Computed values

r²SCAN run on Ga5As4Sb in Cm, (010) surface, 6.2 Å film finished: VBM depth below vacuum = 5.2 eV
DFT-LDA run on O6 Sn2 Ti1 Zr1 in #99 finished: hole effective mass m_h* harmonically averaged over directions = 0.482 mₑ
GGA-PBEsol run on Al1 As1 In1 Sb1 in #160 finished: cell parameter a = 4.327 Å, lattice parameter c = 21.07 Å, crystal density = 4.934 g/cm^3, average nearest-neighbor distance ⟨d_NN⟩ = 2.552 Å, shortest interatomic distance d_min = 2.456 Å
GGA-PBE run on Hf2 O12 Si2 Sn1 Zr1 in #5 (remark: doubtful: it includes the strain energy of another functional's geometry) finished: enthalpy of formation = -2.8 eV/atom
SevenNet-0+D3(BJ) (machine-learned potential) run on tolbachite (CuCl2), nanosheet, 3 layers finished: cleavage energy = 0.2 J/m2
GGA-PBEsol run on F6 K1 Rb1 Rh1 in #216, neutral missing rubidium atom (VRb), 36-atom cell (remark: doubtful) finished: density of electronic states g(E) within roughly 0.4 eV on either side of the Fermi level = 0.509 states/eV per atom, spin polarization ratio near the Fermi energy = -80.61 %
GGA-PBE run on HfZrCN in R3m, neutral N vacancy, 28-atom cell finished: density of electronic states g(E) within roughly 0.4 eV on either side of the Fermi level = 0.238 states/eV per atom
HSEsol run on delafossite AgInO2 in R-3m, (11-20) surface, 8.2 Å film finished: calculated band gap = 1.7 eV [lab value: bulk AgInO2 (3-layer polytype, R-3m): band gap = 2.1 eV (powder, diffuse reflectance)]
DFT-LDA run on Ag1 Al3 Cu2 in #10, (110) facet, 4.8 Å film (remark: doubtful: it includes the strain energy of another functional's geometry) finished: surface energy = 0.9 J/m2
GGA-PBE run on LaFe2Si2 in I4/mmm, (100) surface, 4.1 Å film (remark: doubtful) finished: E_vac − E_F = 3.9 eV
PET-OMAD-S+D3(BJ) (machine-learned potential) run on In1 Sb1 Se1 Te2 in #160 finished: Voigt–Reuss–Hill shear modulus = 18.82 GPa, Young's modulus E in the Hill approximation = 49.81 GPa, second-order elastic constant C11 = 77.32 GPa, second-order elastic constant C12 = 33.49 GPa, second-order elastic constant C13 = 37.33 GPa, second-order elastic constant C33 = 55.98 GPa
optB88-vdW run on HgMnO3 in Pm-3m finished: highest spin moment of any atom = 2.608 Bohr magnetons
PBE+D3(BJ) run on Ga1 In1 Se2 in #160 finished: V/N = 27 A^3/atom
PET-OMat-S (machine-learned potential) run on As1 In2 P1 Pt10 in #47 finished: enthalpy of formation = -0.4 eV/atom
GGA-PBE run on O3 Sn1 Zn1 in #12, (100) facet, 12.6 Å film finished: CBM depth below vacuum = 5.6 eV
GGA-PBE run on In1 S1, nanosheet finished: VBM depth below vacuum = 6.4 eV
GGA-PBEsol run on Mo1 Se2 Te2 W1, nanosheet finished: CBM depth below vacuum = 3.6 eV
GGA-PBEsol run on cubic CdSe in #216, (110) facet, 4.3 Å film finished: CBM depth below vacuum = 3.8 eV [lab value: CdSe (P63mc): electron affinity = 4.95 eV (approximate value)]
r²SCAN run on As1 In5 Sb4 in #119, (100) facet, 9.3 Å film finished: VBM depth below vacuum = 4.8 eV
GGA-PBE run on Hg1 Mg1 S2 in #160, arsenic on the sulfur site (AsS) (next to 1 Hg and 3 Mg), 1 in 14 (remark: doubtful) finished: cell spin magnetic moment = 0.498 Bohr magnetons, highest spin moment of any atom = 0.127 Bohr magnetons
GGA-PBE run on Li2 N1 O6 P1 in #155, manganese on the lithium site (MnLi), 1 in 8 (remark: doubtful: the moment doesn't fit the electron count, so bands are partly filled on this k-mesh) finished: cell spin magnetic moment = 4.593 Bohr magnetons, highest spin moment of any atom = 4.112 Bohr magnetons
GGA-PBEsol run on cubic Ag2O in Pn-3m, (111) surface, 5.4 Å film finished: average nearest-neighbor distance ⟨d_NN⟩ = 2.046 Å, distance between the top and bottom atomic planes of the slab = 4.180 Å, shortest interatomic distance d_min = 2.018 Å
r²SCAN run on NbMoN2 in P3m1, (11-20) surface, 7.3 Å film finished: E_vac − E_F = 3.9 eV
GGA-PBE run on Mg1 O2 Sn1 in #129, (100) facet, 4.7 Å film finished: average nearest-neighbor distance ⟨d_NN⟩ = 2.012 Å, distance between the top and bottom atomic planes of the slab = 3.336 Å, shortest interatomic distance d_min = 1.859 Å
GGA-PBE run on NiAs-type CrSb finished: density of electronic states g(E) within roughly 0.4 eV on either side of the Fermi level = 0.573 states/eV per atom, spin polarization ratio near the Fermi energy = 33.89 %, highest spin moment of any atom = 2.843 Bohr magnetons [lab value: ordered moment = 2.7 μB (B8_1 (NiAs type), for Cr, given as 2S, below Neel point, neutron diffraction)]
GGA-PBE run on Nb1 Se4 W1 in #59, nanosheet, 1 layer finished: calculated band gap = 0.0 eV
GGA-PBE run on W2MoN3 in P-62m finished: enthalpy of formation = -0.2 eV/atom
GGA-PBE run on Mg2SnGeN4 in Pc finished: hole effective mass m_h* harmonically averaged over directions = 0.513 mₑ
SevenNet-l3i5 (machine-learned potential) run on Al3 Ir1 in #12 finished: V/N = 15 A^3/atom
r²SCAN run on Cs2 F6 Si1 in #225, (110) facet, 6.3 Å film finished: CBM depth below vacuum = 0.7 eV
GGA-PBEsol run on Al1 Ga3 N4 in #8, (010) facet, 6.3 Å film finished: CBM depth below vacuum = 3.9 eV
GGA-PBE run on Al1 In1 in #166, silicon on the indium site (SiIn), 1 in 16 (remark: doubtful: the k-mesh, or the interpolation on it, may be too coarse) finished: density of electronic states g(E) within roughly 0.4 eV on either side of the Fermi level = 0.335 states/eV per atom